First-principles data

At the DFT (PBEsol) level, the Ca3Pd2(10-10) surface (space group R-3) shows a surface energy per unit area of 0.8 J m⁻².
According to r²SCAN+rVV10, the (100) surface of fcc La (space group Fm-3m) has an E_vac − EF of 2.8 eV. Measurements on La (P63/mmc) find a work function of 3.5 eV (photoelectric measurement).
According to hybrid DFT (HSE06), AgGaO2 (space group Pna21) (remark: the crystal is unstable) has an energy required to liberate one O2 molecule of 0.27 eV per molecule.
At the DFT (r2SCAN) level, Y5Ta2O12 (space group C2/m) shows an elongation of the equilibrium morphology of 1.32, an equilibrium morphology flatness of 1.081, a proportion of the equilibrium particle surface occupied by the dominant facet type of 42 %, an area-averaged γ of the equilibrium crystal shape (ECS) of 1.16 J m⁻², a ΔEf (5 nm particle) of -3.502 eV per atom and a sphericity Ψ of the equilibrium particle shape of 0.91.
According to DFT (r2SCAN), L12 NbCo3 (spin-restricted) has a cell volume per atom of 12 Å3/atom.
According to DFT (r2SCAN), Ag32O (space group Pm-3m) (spin-restricted) has a calculated density of 10.17 g/cm3, an atomisation energy per atom of 2.86 eV per atom and an electronic density of states at the Fermi level N(EF) of 0.252 per eV per atom.
According to r²SCAN+rVV10, Mg2PtGa (space group P63/mmc) has a calculated density of 7.41 g/cm3, a decomposition energy ΔEd (compound minus competing phases) of -75 meV atom⁻¹, an atomisation energy per atom of 3.88 eV per atom and an electronic density of states at the Fermi level N(EF) of 0.26 per eV per atom.
According to r²SCAN+rVV10, AlGeP (space group Imm2) has a modulus of elasticity in shear of 52 GPa and a tensile modulus of 128 GPa.
At the r²SCAN+U level, Ni16TiSi15O48 (space group P1) shows a calculated density of 4.17 g/cm3 and a decomposition energy ΔEd (compound minus competing phases) of 30 meV atom⁻¹.
At the r²SCANh level, LuAl3C3 (space group P63/mmc) shows a calculated minimum direct band gap of 2.03 eV, a calculated Eg (with SOC) of 0.76 eV, a calculated density of 5.74 g/cm3 and a decomposition energy ΔEd (compound minus competing phases) of -87 meV atom⁻¹.
According to DFT (r2SCAN), chlorine at an interstitial site in Zr3Al3C5 (space group P63/mmc) has a ΔV_rel(Cl_i) of 134.4 Å3 and a net spin moment change of the simulation cell after inserting one chlorine atom of 0.00 μ_B.
At the r²SCANh level, MgZn3Te4 (space group I-42m) shows a calculated minimum direct band gap of 2.53 eV, a calculated Eg (with SOC) of 2.25 eV, a calculated density of 5.09 g/cm3 and a decomposition energy ΔEd (compound minus competing phases) of 13 meV atom⁻¹. In experiments on MgZn3Te4 (alloy, F-43m), the band gap is 2.4 eV (UV-vis-NIR transmittance).
At the r²SCAN0 level, pseudowollastonite-type SrGeO3 (space group C2/c) shows a net spin moment of 0.0 μB/atom.
According to B3LYP, Ga3Al8BiP12 (space group P1) has a net spin moment of 0.0 μB/atom.
According to DFT (r2SCAN), Mg2Ir5ZnB2 (space group P4/mbm) has a calculated density of 14.16 g/cm3, a decomposition energy ΔEd (compound minus competing phases) of -56 meV atom⁻¹, an atomisation energy per atom of 5.78 eV per atom and an electronic density of states at the Fermi level N(EF) of 0.30 per eV per atom.
At the DFT (r2SCAN) level, FeZr7O16 (space group P1) shows a heat of formation of -3.4 eV per atom.